Relaxed structures from a DFT study of interstitial Fe in GeO2 (P3121)

They can include metastable forms and reference structures, such as a clean host or a free molecule. Learned potentials proposed many of the starting structures, and made any amorphous part.

A periodic cell (FeGe24O48, charge +2, atomic moments summing to 3.9 μB), relaxed in r2SCAN with forces of up to 0.14 eV/Å left:
73
Lattice="-4.9875 -8.6387 0 -9.9751 0 0 0 0 -11.3487" pbc="T T T"
O -1.679 -0.365 -10.854
O -4.17 -4.739 -10.818
O -9.066 -4.617 -10.824
O -6.791 -0.472 -10.819
Fe -10.677 -7.43 -10.28
O -8.711 -7.345 -10.052
O -13.912 -7.436 -9.988
O -11.252 -3.018 -9.98
O -6.291 -3.05 -9.972
Ge -10.137 -4.258 -9.456
Ge -7.949 -0.152 -9.459
Ge -5.237 -4.358 -9.447
Ge -2.678 -0.06 -9.447
O -11.069 -5.742 -9.072
O -6.304 -5.683 -8.993
O -3.809 -1.323 -8.991
O -8.908 -1.453 -8.87
O -11.615 -8.154 -8.397
O -6.755 -8.274 -8.017
O -9.252 -4.022 -7.958
O -4.239 -3.961 -8.05
Ge -3.622 -2.384 -7.57
Ge -11.123 -6.672 -7.507
Ge -6.145 -6.691 -7.546
Ge -8.629 -2.466 -7.42
O -4.462 -6.923 -7.075
O -6.917 -2.585 -7.08
O -1.938 -2.588 -7.097
O -9.477 -6.978 -7.007
O -6.981 -5.969 -6.173
O -11.997 -5.921 -6.21
O -4.429 -1.655 -6.181
O -9.446 -1.708 -6.069
Ge -3.691 -6.187 -5.668
Ge -6.094 -1.885 -5.674
Ge -1.177 -1.897 -5.656
Ge -8.635 -6.225 -5.631
O -6.785 -0.305 -5.283
O -9.313 -4.664 -5.179
O -4.283 -4.605 -5.202
O -1.791 -0.311 -5.205
O -13.778 -7.25 -4.265
O -6.314 -2.901 -4.251
O -8.809 -7.247 -4.2
O -11.359 -2.945 -4.248
Ge -12.735 -8.603 -3.833
Ge -7.765 -8.608 -3.783
Ge -10.288 -4.249 -3.763
Ge -5.269 -4.237 -3.78
O -6.29 -5.608 -3.346
O -8.787 -1.278 -3.297
O -3.816 -1.297 -3.287
O -11.349 -5.549 -3.193
O -11.654 -8.276 -2.462
O -6.732 -8.255 -2.389
O -9.251 -3.921 -2.372
O -4.264 -3.919 -2.362
Ge -6.024 -6.701 -2
Ge -11.071 -6.717 -1.928
Ge -8.584 -2.356 -1.921
Ge -3.598 -2.358 -1.898
O -4.348 -6.93 -1.499
O -6.915 -2.661 -1.451
O -1.925 -2.62 -1.411
O -9.454 -6.965 -1.244
O -6.769 -5.992 -0.539
O -9.369 -1.688 -0.474
O -4.433 -1.667 -0.484
O -11.873 -6.339 -0.335
Ge -8.422 -6.141 -0.052
Ge -3.669 -6.328 0
Ge -6.09 -2.034 -0.04
Ge -11.054 -1.937 -0.028

A periodic cell (FeGe24O48, charge +4, atomic moments summing to 3.8 μB), relaxed in r2SCAN with forces of up to 0.21 eV/Å left:
73
Lattice="-4.9875 -8.6387 0 -9.9751 0 0 0 0 -11.3487" pbc="T T T"
Ge -5.964 -2.096 -11.265
Ge -11.066 -1.95 -11.291
Ge -8.675 -6.25 -11.198
O -4.487 -4.413 -10.892
O -1.77 -0.382 -10.859
O -9.253 -4.658 -10.796
O -6.511 -0.419 -10.781
O -13.116 -7.338 -10.487
O -8.847 -7.38 -9.876
O -11.332 -3.001 -9.899
O -6.363 -2.93 -9.775
Ge -10.251 -4.279 -9.373
Ge -7.679 -0.081 -9.377
Ge -2.782 -0.082 -9.436
Ge -5.36 -4.33 -9.322
O -11.169 -5.75 -9.011
O -3.851 -1.401 -8.974
O -6.347 -5.727 -8.947
O -8.807 -1.319 -8.943
O -11.728 -8.296 -7.974
O -6.772 -8.349 -8.024
O -4.261 -4.024 -7.993
O -9.251 -3.925 -7.965
Ge -3.633 -2.43 -7.553
Ge -6.173 -6.781 -7.518
Ge -11.081 -6.712 -7.53
Ge -8.608 -2.357 -7.483
O -4.463 -6.947 -7.118
O -1.943 -2.649 -7.095
O -6.946 -2.608 -6.973
O -9.442 -6.992 -6.922
O -11.934 -6.017 -6.161
O -4.403 -1.736 -6.117
O -9.448 -1.587 -6.129
O -6.935 -6.115 -6.046
Ge -13.606 -6.299 -5.701
Ge -1.166 -1.853 -5.744
Ge -8.631 -6.141 -5.636
Ge -6.062 -1.957 -5.59
O -1.897 -0.293 -5.258
O -4.201 -4.737 -5.096
O -9.108 -4.546 -5.135
O -6.604 -0.369 -5.017
O -13.816 -7.369 -4.295
O -6.235 -3 -4.158
O -11.278 -2.813 -4.246
O -8.968 -7.308 -4.03
Ge -5.313 -4.43 -3.793
Ge -10.179 -4.093 -3.791
Ge -2.839 -0.148 -3.811
Ge -7.806 -0.05 -3.772
O -11.125 -5.567 -3.439
O -6.427 -5.692 -3.307
O -3.893 -1.459 -3.301
O -8.769 -1.346 -3.135
Ge -10.359 -6.978 -2.799
O -11.687 -8.11 -2.404
O -6.932 -8.385 -2.349
O -9.203 -3.963 -2.331
O -4.203 -4.104 -2.241
Ge -6.297 -6.807 -1.942
Ge -3.535 -2.404 -1.855
Ge -8.541 -2.438 -1.753
O -4.604 -6.852 -1.44
O -1.886 -2.704 -1.369
O -6.845 -2.655 -1.327
O -9.887 -7.044 -1.038
O -12.129 -5.745 -0.807
Ge -3.895 -5.37 -0.847
O -7.132 -6.032 -0.61
O -4.361 -1.678 -0.489
O -9.373 -1.715 -0.378
Fe -11.736 -7.367 -0.275

A periodic cell (FeGe24O48, atomic moments summing to 2 μB), relaxed in r2SCAN with forces of up to 0.12 eV/Å left:
73
Lattice="-4.9875 -8.6387 0 -9.9751 0 0 0 0 -11.3487" pbc="T T T"
Ge -13.588 -6.341 -11.328
Ge -11.013 -2.006 -11.342
Ge -6.001 -1.849 -11.308
O -8.68 -4.294 -10.951
O -4.156 -4.746 -10.836
O -1.671 -0.444 -10.85
O -6.559 -0.275 -10.657
Fe -10.513 -6.683 -10.173
O -8.657 -7.322 -10.139
O -13.855 -7.452 -9.98
O -11.158 -3.144 -10.015
O -6.178 -2.95 -9.951
Ge -10.042 -4.506 -9.678
Ge -5.208 -4.333 -9.471
Ge -2.724 -0.042 -9.51
Ge -7.814 -0.097 -9.38
O -8.789 -1.51 -9.057
O -6.293 -5.639 -9.011
O -3.812 -1.327 -8.988
O -11.579 -5.769 -8.808
O -6.765 -8.255 -8.082
O -9.282 -4.104 -8.093
O -4.256 -3.962 -8.035
O -11.92 -8.39 -7.886
Ge -6.166 -6.678 -7.59
Ge -8.659 -2.543 -7.613
Ge -3.655 -2.378 -7.565
Ge -11.306 -6.789 -7.398
O -9.579 -6.994 -7.055
O -6.985 -2.708 -7.07
O -1.987 -2.608 -7.074
O -4.506 -6.887 -7.039
O -7.041 -5.986 -6.224
O -9.443 -1.724 -6.249
O -4.514 -1.674 -6.194
O -12.007 -6.077 -5.956
Ge -8.703 -6.249 -5.713
Ge -6.19 -1.917 -5.708
Ge -1.132 -1.891 -5.713
Ge -3.745 -6.225 -5.588
O -1.769 -0.312 -5.261
O -9.322 -4.681 -5.201
O -6.781 -0.332 -5.21
O -4.292 -4.618 -5.148
O -8.821 -7.293 -4.29
O -11.263 -2.883 -4.256
O -6.354 -2.922 -4.255
O -13.9 -7.335 -4.224
Ge -12.759 -8.612 -3.794
Ge -7.736 -8.603 -3.83
Ge -10.243 -4.225 -3.767
Ge -5.293 -4.223 -3.745
O -6.276 -5.618 -3.316
O -8.749 -1.337 -3.297
O -3.758 -1.309 -3.31
O -11.373 -5.461 -3.19
O -6.67 -8.276 -2.461
O -11.682 -8.214 -2.442
O -9.155 -3.922 -2.4
O -4.287 -3.876 -2.338
Ge -11.03 -6.661 -1.959
Ge -6.022 -6.722 -1.961
Ge -8.531 -2.359 -1.868
Ge -3.552 -2.338 -1.892
O -9.321 -6.789 -1.551
O -4.333 -6.928 -1.474
O -1.891 -2.657 -1.411
O -6.84 -2.459 -1.388
O -6.797 -6.073 -0.528
O -9.387 -1.594 -0.535
O -4.343 -1.594 -0.487
O -11.838 -6.228 -0.394
Ge -8.516 -6.001 -0.123

A periodic cell (FeGe24O48, atomic moments summing to 3.7 μB), relaxed in r2SCAN with forces of up to 0.12 eV/Å left:
73
Lattice="-4.9875 -8.6387 0 -9.9751 0 0 0 0 -11.3487" pbc="T T T"
O -4.211 -4.682 -10.855
O -1.737 -0.357 -10.874
O -9.027 -4.461 -10.805
O -6.778 -0.406 -10.832
Fe -10.661 -7.361 -10.443
O -13.982 -7.358 -9.986
O -8.693 -7.276 -9.918
O -11.296 -2.994 -9.947
O -6.284 -2.991 -9.921
Ge -12.845 -8.59 -9.419
Ge -5.234 -4.323 -9.443
Ge -10.14 -4.226 -9.445
Ge -2.681 -0.008 -9.426
O -11.033 -5.745 -9.063
O -3.778 -1.312 -8.962
O -6.294 -5.639 -8.95
O -8.804 -1.344 -8.925
O -11.668 -8.226 -8.11
O -4.196 -3.965 -8.055
O -6.656 -8.295 -8.026
O -9.263 -3.925 -7.947
Ge -6.071 -6.701 -7.554
Ge -3.577 -2.388 -7.567
Ge -11.046 -6.673 -7.502
Ge -8.572 -2.367 -7.495
O -4.374 -6.91 -7.109
O -6.884 -2.623 -7.076
O -1.891 -2.599 -7.097
O -9.377 -6.944 -7.026
O -11.911 -5.899 -6.181
O -4.385 -1.692 -6.153
O -6.874 -6.013 -6.133
O -9.391 -1.636 -6.109
Ge -3.606 -6.215 -5.672
Ge -6.061 -1.926 -5.672
Ge -1.107 -1.895 -5.674
Ge -8.548 -6.235 -5.628
O -4.254 -4.662 -5.165
O -6.742 -0.356 -5.24
O -1.77 -0.339 -5.189
O -9.209 -4.672 -5.149
O -13.788 -7.321 -4.309
O -11.302 -2.964 -4.282
O -6.301 -2.963 -4.262
O -8.811 -7.303 -4.241
Ge -10.272 -4.3 -3.786
Ge -5.287 -4.319 -3.769
Ge -7.792 -0.051 -3.847
Ge -2.792 -0.02 -3.781
O -11.387 -5.594 -3.307
O -6.361 -5.644 -3.324
O -8.82 -1.384 -3.327
O -3.829 -1.361 -3.308
O -11.75 -8.323 -2.449
O -6.764 -8.302 -2.379
O -4.286 -3.971 -2.351
O -9.3 -3.98 -2.34
Ge -11.116 -6.746 -2.006
Ge -6.175 -6.708 -1.921
Ge -8.626 -2.409 -1.895
Ge -3.628 -2.401 -1.891
O -9.446 -6.974 -1.452
O -4.474 -6.909 -1.482
O -6.948 -2.673 -1.419
O -1.954 -2.654 -1.398
O -6.97 -6.001 -0.512
O -9.426 -1.661 -0.505
O -4.46 -1.678 -0.497
O -11.93 -6.288 -0.441
Ge -3.708 -6.288 -0.028
Ge -8.669 -6.12 -0.033
Ge -6.128 -1.994 -0.015
Ge -1.122 -1.932 -0.013

A periodic cell (FeGe24O48, charge -2), relaxed in r2SCAN with forces of up to 0.32 eV/Å left:
73
Lattice="-4.9875 -8.6387 0 -9.9751 0 0 0 0 -11.3487" pbc="T T T"
O -10.497 -5.269 -11.343
Ge -1.198 -1.93 -11.29
Ge -6.162 -1.821 -11.305
Ge -13.446 -6.415 -11.244
Fe -11.295 -6.923 -10.945
O -4.253 -4.796 -10.895
O -1.876 -0.355 -10.907
O -6.849 -0.301 -10.671
O -8.458 -4.408 -10.469
O -9.041 -7.266 -10.31
O -14.224 -7.493 -9.886
O -11.205 -2.986 -9.894
O -6.144 -2.853 -9.899
Ge -10.122 -4.425 -9.723
Ge -7.946 -8.473 -9.619
Ge -5.22 -4.308 -9.534
Ge -8.04 -0.01 -9.332
O -11.213 -5.858 -9.105
O -3.879 -1.223 -9.012
O -6.345 -5.499 -8.907
O -8.864 -1.506 -8.924
O -6.958 -8.117 -8.184
O -4.173 -3.923 -8.145
O -11.954 -8.282 -7.968
O -9.531 -4.116 -8.006
Ge -11.186 -6.735 -7.581
Ge -6.186 -6.651 -7.609
Ge -8.728 -2.629 -7.568
Ge -3.64 -2.324 -7.645
O -9.526 -7.018 -7.067
O -7.034 -2.871 -7.106
O -2.005 -2.564 -7.06
O -4.542 -6.966 -7.048
O -4.557 -1.733 -6.255
O -12.004 -5.958 -6.218
O -7.017 -6.032 -6.17
O -9.445 -1.896 -6.122
Ge -6.22 -2.044 -5.777
Ge -8.679 -6.323 -5.677
Ge -3.678 -6.26 -5.672
Ge -11.119 -2.052 -5.609
O -6.94 -0.488 -5.409
O -4.313 -4.697 -5.168
O -9.308 -4.805 -5.063
O -1.674 -0.438 -5.146
O -8.821 -7.482 -4.374
O -13.741 -7.33 -4.283
O -6.352 -3.007 -4.294
O -11.337 -3.127 -4.226
Ge -7.686 -0.04 -3.868
Ge -5.325 -4.337 -3.759
Ge -2.692 -0.017 -3.759
Ge -10.315 -4.46 -3.635
O -6.297 -5.708 -3.268
O -3.71 -1.39 -3.333
O -8.822 -1.27 -3.296
O -11.35 -5.747 -3.086
O -11.363 -8.492 -2.742
O -6.641 -8.309 -2.389
O -9.244 -3.893 -2.335
O -4.375 -3.903 -2.339
Ge -3.677 -2.362 -1.872
Ge -8.68 -2.297 -1.875
Ge -10.902 -6.997 -1.789
O -9.07 -6.681 -1.778
Ge -6.058 -6.731 -1.811
O -4.377 -6.956 -1.381
O -2.043 -2.669 -1.313
O -7.019 -2.514 -1.328
O -4.53 -1.527 -0.559
O -9.533 -1.599 -0.503
O -6.863 -6.02 -0.429
Ge -8.654 -5.871 -0.202

A periodic cell (FeGe24O48, charge -2, atomic moments summing to 2 μB), relaxed in r2SCAN with forces of up to 0.25 eV/Å left:
73
Lattice="-4.9875 -8.6387 0 -9.9751 0 0 0 0 -11.3487" pbc="T T T"
Ge -1.189 -1.953 -11.299
Ge -6.176 -1.825 -11.297
Ge -13.565 -6.385 -11.249
Fe -11.313 -6.888 -10.975
O -4.364 -4.758 -10.897
O -1.839 -0.374 -10.905
O -6.871 -0.283 -10.703
O -8.422 -4.44 -10.423
O -8.953 -7.265 -10.269
O -14.28 -7.494 -9.862
O -11.193 -3.004 -9.901
O -6.194 -2.813 -9.856
Ge -10.093 -4.418 -9.7
Ge -7.883 -8.492 -9.598
Ge -5.289 -4.284 -9.502
Ge -13.051 -8.632 -9.344
O -11.204 -5.829 -9.109
O -3.855 -1.227 -9.012
O -6.376 -5.509 -8.874
O -8.863 -1.499 -8.922
O -6.91 -8.158 -8.15
O -4.215 -3.914 -8.129
O -11.95 -8.264 -7.998
O -9.522 -4.108 -7.979
Ge -11.182 -6.723 -7.593
Ge -6.168 -6.67 -7.592
Ge -8.723 -2.616 -7.559
Ge -3.649 -2.324 -7.64
O -9.524 -7.022 -7.081
O -7.031 -2.859 -7.093
O -2.014 -2.584 -7.061
O -4.522 -6.963 -7.033
O -7.008 -6.058 -6.156
O -11.989 -5.944 -6.224
O -4.557 -1.713 -6.25
O -9.45 -1.883 -6.117
Ge -6.217 -2.029 -5.767
Ge -8.678 -6.333 -5.689
Ge -3.661 -6.241 -5.668
Ge -11.127 -2.051 -5.621
O -6.94 -0.473 -5.403
O -4.305 -4.682 -5.165
O -1.704 -0.446 -5.16
O -9.292 -4.801 -5.09
O -8.855 -7.488 -4.382
O -13.717 -7.3 -4.269
O -6.353 -2.996 -4.287
O -11.335 -3.127 -4.235
Ge -7.68 -0.022 -3.86
Ge -5.333 -4.337 -3.761
Ge -2.735 -0.041 -3.778
Ge -10.292 -4.448 -3.663
O -6.317 -5.712 -3.305
O -3.745 -1.415 -3.336
O -8.816 -1.253 -3.291
O -11.307 -5.751 -3.11
O -11.356 -8.486 -2.726
O -6.684 -8.332 -2.411
O -9.222 -3.893 -2.363
O -4.384 -3.92 -2.336
Ge -6.098 -6.749 -1.855
Ge -3.693 -2.375 -1.864
Ge -8.661 -2.302 -1.889
Ge -10.844 -6.985 -1.82
O -9.023 -6.703 -1.764
O -4.431 -6.995 -1.402
O -2.05 -2.678 -1.321
O -7.003 -2.523 -1.339
O -6.831 -6.006 -0.452
O -9.518 -1.637 -0.505
O -4.536 -1.542 -0.543
Ge -8.602 -5.895 -0.175
O -10.424 -5.263 -0.006

A periodic cell (FeGe24O48, charge -1, atomic moments summing to 1 μB), relaxed in r2SCAN with forces of up to 0.29 eV/Å left:
73
Lattice="-4.9875 -8.6387 0 -9.9751 0 0 0 0 -11.3487" pbc="T T T"
Ge -13.478 -6.463 -11.283
O -10.528 -5.325 -11.346
Ge -1.193 -1.942 -11.296
Ge -6.138 -1.835 -11.32
Fe -11.269 -6.955 -10.917
O -4.188 -4.839 -10.881
O -1.852 -0.365 -10.885
O -6.801 -0.297 -10.657
O -8.495 -4.444 -10.493
O -9.043 -7.293 -10.314
O -14.123 -7.518 -9.888
O -11.213 -3.029 -9.92
O -6.13 -2.891 -9.934
Ge -10.135 -4.45 -9.705
Ge -7.938 -8.497 -9.606
Ge -5.187 -4.325 -9.534
Ge -8.016 -0.09 -9.292
O -11.227 -5.864 -9.085
O -3.889 -1.234 -9.012
O -6.321 -5.522 -8.94
O -8.853 -1.569 -8.933
O -6.955 -8.113 -8.182
O -4.163 -3.927 -8.144
O -11.93 -8.302 -7.959
O -9.526 -4.146 -8
Ge -11.195 -6.741 -7.55
Ge -6.195 -6.641 -7.606
Ge -3.647 -2.324 -7.635
Ge -8.729 -2.665 -7.539
O -9.532 -7.012 -7.06
O -4.548 -6.959 -7.053
O -7.027 -2.866 -7.099
O -2.002 -2.547 -7.071
O -4.563 -1.723 -6.251
O -12.016 -5.954 -6.205
O -7.026 -6.005 -6.179
O -9.447 -1.885 -6.123
Ge -6.223 -2.031 -5.763
Ge -8.685 -6.299 -5.677
Ge -3.697 -6.246 -5.671
Ge -11.128 -2.018 -5.621
O -6.935 -0.471 -5.38
O -4.321 -4.679 -5.171
O -1.686 -0.405 -5.165
O -9.321 -4.775 -5.08
O -8.829 -7.438 -4.353
O -13.749 -7.304 -4.271
O -6.366 -2.992 -4.281
O -11.351 -3.083 -4.229
Ge -7.706 -0.02 -3.858
Ge -5.328 -4.318 -3.76
Ge -2.709 -0.004 -3.776
Ge -10.315 -4.404 -3.655
O -6.295 -5.701 -3.281
O -3.732 -1.369 -3.341
O -8.834 -1.253 -3.286
O -11.372 -5.679 -3.095
O -11.417 -8.428 -2.68
O -6.657 -8.312 -2.398
O -9.248 -3.887 -2.334
O -4.386 -3.891 -2.333
Ge -8.679 -2.29 -1.876
Ge -3.671 -2.348 -1.889
Ge -10.928 -6.904 -1.83
Ge -6.059 -6.74 -1.849
O -9.1 -6.708 -1.75
O -4.375 -6.989 -1.41
O -2.04 -2.665 -1.324
O -7.013 -2.497 -1.339
O -4.516 -1.507 -0.566
O -9.521 -1.61 -0.488
O -6.84 -6.034 -0.447
Ge -8.617 -5.915 -0.187

A periodic cell (FeGe24O48, charge -1, atomic moments summing to 2.9 μB), relaxed in r2SCAN with forces of up to 0.31 eV/Å left:
73
Lattice="-4.9875 -8.6387 0 -9.9751 0 0 0 0 -11.3487" pbc="T T T"
Ge -13.534 -6.436 -11.286
Ge -6.13 -1.87 -11.311
Ge -1.182 -1.944 -11.324
Fe -11.237 -6.985 -10.861
O -4.274 -4.818 -10.888
O -1.828 -0.371 -10.897
O -6.813 -0.314 -10.691
O -8.466 -4.478 -10.442
O -8.976 -7.307 -10.27
O -14.195 -7.533 -9.91
O -11.211 -3.023 -9.94
O -6.167 -2.887 -9.894
Ge -10.112 -4.412 -9.694
Ge -7.893 -8.531 -9.588
Ge -5.239 -4.339 -9.511
Ge -8.049 -0.07 -9.329
O -11.212 -5.828 -9.102
O -3.873 -1.263 -9.023
O -6.351 -5.562 -8.922
O -8.858 -1.557 -8.934
O -6.925 -8.174 -8.145
O -4.195 -3.949 -8.128
O -11.927 -8.267 -8.019
O -9.533 -4.109 -7.982
Ge -11.195 -6.717 -7.568
Ge -6.192 -6.679 -7.588
Ge -3.659 -2.346 -7.637
Ge -8.729 -2.63 -7.524
O -9.533 -7.004 -7.082
O -7.033 -2.823 -7.069
O -2.012 -2.574 -7.075
O -4.538 -6.975 -7.04
O -7.028 -6.027 -6.17
O -12.012 -5.94 -6.216
O -4.553 -1.716 -6.249
O -9.464 -1.835 -6.124
Ge -8.695 -6.301 -5.689
Ge -3.691 -6.235 -5.671
Ge -6.209 -2.006 -5.737
Ge -1.173 -1.996 -5.639
O -6.877 -0.43 -5.332
O -4.328 -4.672 -5.181
O -1.741 -0.394 -5.188
O -9.326 -4.766 -5.107
O -8.877 -7.435 -4.362
O -13.73 -7.278 -4.258
O -6.359 -2.984 -4.266
O -11.342 -3.053 -4.233
Ge -12.676 -8.624 -3.824
Ge -5.331 -4.325 -3.762
Ge -2.763 -0.014 -3.792
Ge -10.301 -4.372 -3.678
O -3.773 -1.388 -3.351
O -6.308 -5.71 -3.306
O -8.805 -1.241 -3.281
O -11.354 -5.639 -3.081
O -11.446 -8.378 -2.597
O -6.702 -8.327 -2.42
O -9.21 -3.89 -2.366
O -4.366 -3.921 -2.341
Ge -6.077 -6.76 -1.879
Ge -3.669 -2.37 -1.896
Ge -8.647 -2.297 -1.886
Ge -10.895 -6.84 -1.814
O -9.087 -6.768 -1.726
O -4.405 -7.018 -1.423
O -2.022 -2.666 -1.358
O -6.985 -2.529 -1.348
O -4.502 -1.554 -0.551
O -6.838 -6.03 -0.477
O -9.496 -1.638 -0.493
Ge -8.597 -5.944 -0.171
O -10.453 -5.324 -0.045

A periodic cell (FeGe24O48, charge +1, atomic moments summing to 3.1 μB), relaxed in r2SCAN with forces of up to 0.16 eV/Å left:
73
Lattice="-4.9875 -8.6387 0 -9.9751 0 0 0 0 -11.3487" pbc="T T T"
Ge -11.075 -1.976 -11.342
Ge -6.079 -1.976 -11.347
O -4.158 -4.711 -10.856
O -9.151 -4.656 -10.839
O -1.705 -0.398 -10.841
O -6.72 -0.412 -10.731
Fe -10.768 -7.257 -10.406
O -8.752 -7.344 -10.076
O -13.821 -7.354 -9.961
O -11.297 -3.069 -9.954
O -6.279 -3.042 -9.965
Ge -5.215 -4.356 -9.468
Ge -2.73 -0.042 -9.459
Ge -10.18 -4.316 -9.429
Ge -7.869 -0.065 -9.363
O -11.107 -5.812 -9.001
O -6.281 -5.68 -9.009
O -3.838 -1.319 -8.976
O -8.862 -1.427 -8.924
O -4.218 -3.971 -8.062
O -11.757 -8.299 -8.018
O -6.765 -8.267 -8.041
O -9.258 -4.011 -7.967
Ge -6.123 -6.697 -7.568
Ge -3.627 -2.386 -7.568
Ge -8.622 -2.439 -7.476
Ge -11.127 -6.748 -7.429
O -4.443 -6.924 -7.079
O -6.927 -2.638 -7.066
O -1.937 -2.576 -7.104
O -9.445 -6.986 -6.999
O -6.939 -5.973 -6.18
O -11.976 -5.915 -6.151
O -4.436 -1.683 -6.165
O -9.433 -1.675 -6.113
Ge -3.68 -6.198 -5.656
Ge -6.112 -1.901 -5.677
Ge -1.157 -1.872 -5.681
Ge -8.595 -6.22 -5.641
O -9.238 -4.641 -5.19
O -4.284 -4.618 -5.187
O -6.778 -0.324 -5.249
O -1.793 -0.3 -5.212
O -13.807 -7.279 -4.266
O -11.318 -2.92 -4.269
O -8.804 -7.253 -4.219
O -6.326 -2.914 -4.244
Ge -12.76 -8.627 -3.823
Ge -7.768 -8.614 -3.782
Ge -5.283 -4.252 -3.774
Ge -10.25 -4.232 -3.8
O -6.302 -5.625 -3.338
O -11.336 -5.543 -3.305
O -8.81 -1.3 -3.28
O -3.809 -1.314 -3.291
O -11.666 -8.275 -2.469
O -6.724 -8.275 -2.393
O -9.24 -3.932 -2.377
O -4.282 -3.926 -2.353
Ge -11.03 -6.701 -2.035
Ge -6.05 -6.71 -1.975
Ge -8.594 -2.365 -1.89
Ge -3.601 -2.368 -1.889
O -4.37 -6.955 -1.485
O -9.365 -6.916 -1.462
O -6.913 -2.598 -1.415
O -1.932 -2.649 -1.397
O -11.853 -6.254 -0.465
O -6.806 -6 -0.527
O -9.396 -1.712 -0.453
O -4.419 -1.65 -0.481
Ge -8.486 -6.174 -0.096
Ge -13.612 -6.303 -0.032

A periodic cell (FeGe24O48, charge +1, atomic moments summing to 4.5 μB), relaxed in r2SCAN:
73
Lattice="-4.9875 -8.6387 0 -9.9751 0 0 0 0 -11.3487" pbc="T T T"
Ge -11.068 -1.982 -11.338
O -9.149 -4.68 -10.847
O -4.141 -4.715 -10.847
O -1.695 -0.402 -10.835
O -6.7 -0.409 -10.689
Fe -10.745 -7.306 -10.402
O -8.765 -7.362 -10.122
O -13.817 -7.373 -9.958
O -11.305 -3.09 -9.963
O -6.285 -3.052 -9.974
Ge -5.217 -4.363 -9.47
Ge -2.732 -0.053 -9.46
Ge -10.18 -4.332 -9.438
Ge -7.913 -0.109 -9.34
O -11.088 -5.865 -9.032
O -6.292 -5.684 -9.014
O -3.854 -1.318 -8.98
O -8.9 -1.481 -8.922
O -4.228 -3.974 -8.059
O -11.782 -8.324 -8.015
O -6.785 -8.258 -8.039
O -9.274 -4.054 -7.958
Ge -6.138 -6.689 -7.563
Ge -3.642 -2.386 -7.566
Ge -8.646 -2.478 -7.459
Ge -11.145 -6.774 -7.429
O -4.459 -6.924 -7.073
O -6.944 -2.643 -7.061
O -1.951 -2.568 -7.103
O -9.459 -6.993 -6.999
O -6.958 -5.958 -6.182
O -11.986 -5.897 -6.175
O -4.454 -1.669 -6.172
O -9.447 -1.686 -6.107
Ge -3.687 -6.181 -5.662
Ge -6.128 -1.891 -5.679
Ge -1.175 -1.863 -5.677
Ge -8.614 -6.211 -5.643
O -9.263 -4.633 -5.195
O -4.283 -4.596 -5.198
O -6.784 -0.308 -5.247
O -1.801 -0.285 -5.217
O -13.801 -7.253 -4.262
O -11.337 -2.908 -4.262
O -8.812 -7.237 -4.213
O -6.334 -2.901 -4.242
Ge -12.757 -8.604 -3.816
Ge -7.767 -8.594 -3.78
Ge -10.261 -4.216 -3.796
Ge -5.279 -4.232 -3.781
O -6.283 -5.618 -3.348
O -11.345 -5.525 -3.281
O -8.818 -1.27 -3.273
O -3.808 -1.294 -3.287
O -11.654 -8.262 -2.463
O -6.708 -8.264 -2.398
O -9.234 -3.917 -2.385
O -4.279 -3.911 -2.357
Ge -11.002 -6.694 -2.03
Ge -5.998 -6.71 -1.998
Ge -3.591 -2.356 -1.893
Ge -8.593 -2.348 -1.894
O -4.319 -6.958 -1.499
O -9.34 -6.912 -1.45
O -6.91 -2.577 -1.421
O -1.922 -2.643 -1.403
O -6.734 -5.994 -0.533
O -4.411 -1.639 -0.479
O -11.819 -6.289 -0.427
O -9.385 -1.712 -0.442
Ge -8.417 -6.159 -0.12
Ge -13.6 -6.31 -0.021
Ge -6.068 -1.98 0

A periodic cell (FeGe24O48, charge +3, atomic moments summing to 4.8 μB), relaxed in r2SCAN:
73
Lattice="-4.9875 -8.6387 0 -9.9751 0 0 0 0 -11.3487" pbc="T T T"
Ge -3.767 -6.342 -11.344
Ge -8.35 -6.138 -11.329
O -1.737 -0.382 -10.855
O -4.213 -4.748 -10.801
O -8.974 -4.596 -10.801
O -6.714 -0.412 -10.81
Fe -10.707 -7.37 -10.404
O -13.978 -7.487 -10.008
O -8.755 -7.35 -10
O -11.233 -3.039 -10.001
O -6.282 -3.008 -9.955
Ge -10.079 -4.226 -9.462
Ge -7.965 -0.158 -9.48
Ge -5.263 -4.345 -9.42
Ge -2.71 -0.104 -9.426
O -10.957 -5.786 -9.138
O -6.351 -5.669 -9.001
O -3.845 -1.354 -8.974
O -8.852 -1.493 -8.877
O -11.568 -8.095 -8.528
O -6.765 -8.282 -8.027
O -4.243 -3.986 -8.032
O -9.254 -4.026 -7.932
Ge -6.176 -6.692 -7.555
Ge -11.087 -6.67 -7.52
Ge -3.624 -2.409 -7.546
Ge -8.601 -2.477 -7.394
O -4.484 -6.917 -7.108
O -6.891 -2.602 -7.068
O -1.927 -2.588 -7.112
O -9.471 -7.001 -6.971
O -12.015 -5.903 -6.283
O -6.991 -5.974 -6.17
O -4.411 -1.666 -6.156
O -9.436 -1.69 -6.075
Ge -3.704 -6.176 -5.709
Ge -6.078 -1.898 -5.655
Ge -1.17 -1.887 -5.675
Ge -8.633 -6.227 -5.595
O -6.778 -0.31 -5.304
O -9.305 -4.658 -5.163
O -4.271 -4.594 -5.21
O -1.803 -0.305 -5.228
O -13.76 -7.232 -4.295
O -8.809 -7.243 -4.155
O -11.343 -2.917 -4.249
O -6.314 -2.908 -4.232
Ge -12.735 -8.596 -3.864
Ge -5.26 -4.247 -3.785
Ge -2.795 -0.003 -3.805
Ge -10.259 -4.199 -3.749
O -6.288 -5.628 -3.383
O -8.785 -1.256 -3.29
O -3.831 -1.328 -3.301
O -11.33 -5.5 -3.173
O -11.647 -8.255 -2.487
O -6.765 -8.289 -2.393
O -9.227 -3.895 -2.349
O -4.274 -3.941 -2.348
Ge -6.022 -6.745 -2.064
Ge -11.124 -6.691 -1.939
Ge -3.581 -2.383 -1.912
Ge -8.572 -2.319 -1.904
O -4.353 -6.95 -1.528
O -6.902 -2.608 -1.432
O -1.907 -2.639 -1.424
O -9.648 -6.986 -0.935
O -6.749 -6.038 -0.58
O -9.37 -1.651 -0.459
O -4.387 -1.665 -0.486
O -11.953 -6.363 -0.319
Ge -6.037 -2.026 -0.035
Ge -11.06 -1.932 -0.038
